RhMnCaP2 in I-4m2, #119, -0.5% [100] uniaxial strain | DFT (LDA) | volume per atom: 14.6 Å^3/atom
Zr2CaSeO8 in Cmmm, #65 | DFT-HSE06 | mass density: 4.957 g/cm3 | mean nearest-neighbor separation: 1.902 angstrom | unit cell dimension a: 6.549 angstrom | lattice parameter b: 6.764 angstrom | c-axis lattice parameter: 6.497 angstrom | mean distance d_avg of the 6 nearest atoms from the Se site: 1.798 angstrom
Al4Ga4NAs7 in R3m, #160 | PET-OMat-S (machine-learned potential) | volume per atom: 22.1 Å^3/atom
HfSe in P4/nmm, #129 | rVV10 | volume per atom: 20.8 Å^3/atom
Ga3Zn2Ca in P6/mmm, #191 | TM | formation energy: -0.23 eV atom⁻¹
Cu2IrMg in P4/mmm, #123 | DFT (LDA) (remark: without LO-TO splitting) | highest optical phonon frequency at Γ: 352 cm⁻¹
Bi2Mn2Sr in P-3m1, #164, in the CaMn2Bi2 lattice | WC | density of states within about 0.2 eV of the Fermi energy: 0.943 states/eV per atom | near-EF spin polarization: -53.23 % | largest single-site spin moment (m_max): 4.221 Bohr magnetons
MgZnO2 in P4/mmm, at 15 GPa | DFT-r2SCAN | directionally averaged lattice thermal conductivity κL at 300 K: 38.46 W/(m K) | 300 K lattice thermal conductivity (LTC) transverse to the c axis: 38.26 W/(m K) | c-axis κ_lat at 300 K: 38.84 W/(m K) | directionally averaged lattice thermal conductivity at 300 K without isotope scattering: 40.44 W/(m K)
Ag3Au3O4 in R-3m | DFT-HSE06 | density of states within about 0.4 eV of the Fermi energy: 0.398 states/eV per atom | largest normal-mode wavenumber at the simulation cell's Brillouin-zone center: 630.8 cm⁻¹ | excess enthalpy over a mechanical mixture of R-3m Au3O2 and R-3m Ag3O2: -1.640 meV/atom
TiAl3-type InPd3 in I4/mmm, #139 | DFT-HSE06 | minimum optical phonon frequency ω_min at the Γ point (imaginary modes negative): 133.0 cm⁻¹
WZr2S3Se3 in P3m1 | r2SCAN+rVV10 | formation energy: -1.24 eV atom⁻¹
Cd2ZnS3 in Cmc21, #36 | DFT-PBEsol | total (electronic + ionic) dielectric constant: 9.5
SnRh7 in Fm-3m, #225 | GFN1-xTB (tight binding) | volume per atom: 14.0 Å^3/atom
AgCu2PS4 in I-42m | DFT-r2SCAN | formation energy: -0.36 eV atom⁻¹
In6CdZn2Y3 in C2/m, #12, -1% [010] uniaxial strain | PET-OMAD-S (machine-learned potential) | minimum optical phonon frequency ω_min at the Γ point (imaginary modes negative): -40.77 cm⁻¹
VRh in Cmmm, +1.6% uniaxial strain along [001] | DFT-r2SCAN (remark: without LO-TO splitting) | highest optical phonon frequency at Γ: 330 cm⁻¹
K2AlTlTe4 in I-42m | r2SCAN+D3(BJ)-ATM (remark: without LO-TO splitting) | highest optical phonon frequency at Γ: 296 cm⁻¹
Rh9V2Hf in P-3m1, #164, +0.8% equibiaxial strain in (0001) | DFT-r2SCAN | density of states within about 0.4 eV of the Fermi energy: 0.690 states/eV per atom | total energy per atom referenced to zero strain: 3.152 meV/atom | mean in-plane stress σ∥ (positive = tensile): 4.417 GPa
ordered Mo0.5W1.5Nb in P4/mmm, #123 | DFT (LDA) | calculated electronic band gap: 0.00 eV
La3P2Te in Immm, #71 | DFT-PBEsol (remark: doubtful: it relaxed to a cell whose proportions differ from the given one's by over 8%) | density of states within about 0.4 eV of the Fermi energy: 0.350 states/eV per atom
ordered In0.4Al0.4Ga0.2Sb0.8As0.2 in Imm2, #44 | DFT-r2SCAN | effective mass of electrons: 0.05 m_0
B-tantala in C2/c, #15, pressure: 9 GPa | r2SCAN+rVV10+SOC | calculated minimum vertical band gap: 3.987 eV; vs experiment: Ta2O5 (Amm2) at ambient pressure: band gap 4.0 eV (powder, diffuse reflectance)
AuGeSb in P213, #198 | DFT-HSE06 | GH: 34.16 GPa | Hill Young's modulus EH: 90.82 GPa | stiffness matrix element C11: 172.3 GPa | stiffness matrix element C12: 46.80 GPa | stiffness matrix element C44: 22.19 GPa | Poisson's ratio νH in the Hill approximation: 0.329
ordered ScRhTe0.5S0.5 in P-4m2, #115 | DFT-HSE06 (remark: doubtful: it includes the strain energy of another functional's geometry) | excess enthalpy over a mechanical mixture of F-43m ScRhTe and F-43m ScRhS: 50.11 meV/atom